hafnium nickel germanide Hf8NiGe3 (P422)
functional: MACE-MPA-0 (machine-learned potential)
mean atomic volume: 19 Å^3/atom

orthorhombic tridymite (silicon dioxide) (C2221)
functional: DFT (PBEsol)
mean atomic volume: 15 Å^3/atom
experiment: volume 15.08 Å³/atom (diffraction)